- MnRhSb6 (space group C2/m), on the lattice of MnCoSb6: PBEsol average nearest-neighbor distance 2.542 Å, ⟨d_NN⟩ (Rh site, 6-fold coordination) 2.576 Å
- tetragonal In3STe2 (space group I4/mmm, no. 139), under an applied pressure of 1.5 GPa: r2SCAN V/N 27 Å^3/atom
- trigonal CHfN2Ti2 (space group P3m1, no. 156): RPBE V/N 11 Å^3/atom
- tetragonal Sr2RuBiO6 (strontium ruthenium bismuth oxide) (space group P4/mmm, no. 123), same cell size and shape as Sr2RuNbO6: PBEsol average nearest-neighbor distance 2.102 Å, ⟨d_NN⟩ (Bi site, 6-fold coordination) 2.004 Å
- orthorhombic Ag2NiSn intermetallic (space group Pmmn, no. 59), under an applied pressure of 10 GPa: PBE V/N 16 Å^3/atom
- hexagonal ZrCrN2 (zirconium chromium nitride) (space group P-6m2, no. 187), same cell size and shape as ZrMoN2: PBE (remark: doubtful) electronic DOS in a window of about ±0.2 eV centered on the Fermi energy 0.480 states/eV per atom, average band velocity magnitude at E_F 1.574 10⁵ m/s
- orthorhombic Gd2GaAl5 intermetallic (space group Cmcm, no. 63): PBE+U unit-cell edge length a 4.333 Å, lattice parameter b 16.45 Å, unit-cell edge length c 9.243 Å
- trigonal SeSiSr3 (space group P3m1, no. 156): PBE ρ 3.462 g/cc, average nearest-neighbor distance 3.121 Å, unit-cell edge length a 4.973 Å, unit-cell edge length c 8.284 Å, ⟨d_NN⟩ (Si site, 6-fold coordination) 3.164 Å
- Pb2SnTiO6 (space group Amm2), +1% biaxial strain in the (001) plane: PET-OMAD-S (machine-learned potential) V/N 13 Å^3/atom
- alpha-BiBO (space group C2, no. 5), -0.8% axial strain in the [001] direction: HSE06 theoretical E_g 5.3 eV [experimental value: unstrained BiB3O6 (C2): band gap 4.55 eV (single crystal)]
- anatase-type SnO2 (space group I41/amd), +2.4% biaxial strain in the (001) plane, other dimensions held: PBEsol electron effective mass m* 0.21 mₑ [experimental value: unstrained SnO2 (P42/mnm): electron mass 0.3 m_e (density-of-states)]
- rhombohedral CuBiSe2 (copper bismuth selenide) (space group R3m, no. 160): PBEsol electronic DOS in a window of about ±0.2 eV centered on the Fermi energy 0.418 states/eV per atom, average band velocity magnitude at E_F 4.217 10⁵ m/s
- AgCd2GaO4 (space group P2/m): PBE theoretical E_g 0.0 eV
- cubic silicon dioxide (space group P213, no. 198), +2.4% axial strain in the [110] direction: PBEsol theoretical E_g 5.6 eV [experimental value: unstrained SiO2 (amorphous, fused silica): band gap 8.9 eV]
- tetragonal Ge2O6SnTi (space group P4/mmm, no. 123): AM05+U V/N 12 Å^3/atom
- CuCrO2 (space group C2/m), +1% biaxial strain in the (001) plane: PBEsol distance from Cu to its farthest first-shell neighbor 1.837 Å, strain perpendicular to the (001) plane -0.618 %
- monoclinic zinc metasilicate (space group Cm, no. 8), +2% equibiaxial strain in (001): rigid-ion Morse (force field) V/N 10 Å^3/atom [experimental value: unstrained ZnSiO3 (C2/c): volume 11.05 Å³/atom (diffraction)]
- InGaAl2N4 (space group P3m1): HSE06@PBE theoretical E_g 2.1 eV
- MgZnO2 (space group P-4m2), +2% biaxial strain in the (001) plane: PBE lowest zone-centre optic mode frequency (negative when imaginary) 191.0 cm⁻¹, direction-averaged optical dielectric constant 3.797
- NaAgTa2O6 (space group R3), at 2 GPa: AM05 electron effective mass m* 0.45 mₑ
- La2TiCoO6 (space group Fm-3m), at 16 GPa: r2SCAN unit-cell edge length a 7.582 Å, ρ 7.323 g/cc, average nearest-neighbor distance 2.051 Å, shortest Co–X distance (X in the first shell) 1.897 Å, distance from Co to its farthest first-shell neighbor 1.897 Å, relative volume change -8.954 %
- rhombohedral Ti5RuAlC3 (titanium ruthenium aluminum carbide) (space group R3m, no. 160): MACE-MPA-0 (machine-learned potential) elastic tensor component C44 61.98 GPa, polycrystalline Poisson's ratio ν (Hill average) 0.286, polycrystalline longitudinal elastic wave velocity v_l 7.389 km/s, aggregate shear-wave velocity V_S 4.046 km/s, elastic-constant Debye temperature T_D 575.9 K
- platinum(IV) sulfide, 2D sheet: r2SCAN (remark: without LO-TO splitting) ω_max(Γ) 339 cm⁻¹
- trigonal InGa3N4 (indium gallium nitride) (space group P3m1, no. 156), ε = -2.4% along [0001], all other strain components zero: HSE06@PBE theoretical lowest direct bandgap 1.627 eV [experimental value: InGa3N4 (alloy, P63mc): band gap 2.55 eV (film, 105 nm, 295 K, optical transmission)]
- cubic Ca3NP (space group Pm-3m, no. 221): PBE hole effective mass (harmonic mean over directions) 0.229 mₑ
- tetragonal LiAlZr2O6 (lithium aluminum zirconium oxide) (space group P4/mmm, no. 123): PBEsol V/N 13 Å^3/atom
- Mo3WS8 (space group Imm2), +1.5% uniaxial strain along [100]: LDA hole effective mass (harmonic mean over directions) 0.637 mₑ, energy difference ΔE with respect to the unstrained lattice 2.702 meV/atom, applied uniaxial stress (σ > 0 for tension) 3.323 GPa
- zinc-blende cadmium selenide, -3% axial strain in the [001] direction: vdW-DF-C09 lowest zone-centre optic mode frequency (negative when imaginary) 175.5 cm⁻¹
- orthorhombic W3Ti2Al4 intermetallic (space group C222, no. 21): EAM (force field) V/N 18 Å^3/atom
- trigonal CHfN2Nb2 (space group P-3m1, no. 164): MACE-MPA-0 (machine-learned potential) Voigt–Reuss–Hill shear modulus 122.1 GPa, E_Hill 317.9 GPa, elastic tensor component C11 420.9 GPa, elastic tensor component C12 185.8 GPa, elastic tensor component C13 202.7 GPa, elastic tensor component C33 387.0 GPa
- tetragonal Al2AsP (space group P-4m2, no. 115), same cell size and shape as Ga2PAs: GFN1-xTB (tight binding) (remark: without LO-TO splitting) ω_max(Γ) 333 cm⁻¹
- SnPbGe2Si16 (space group Pm): GFN1-xTB (tight binding) V/N 23 Å^3/atom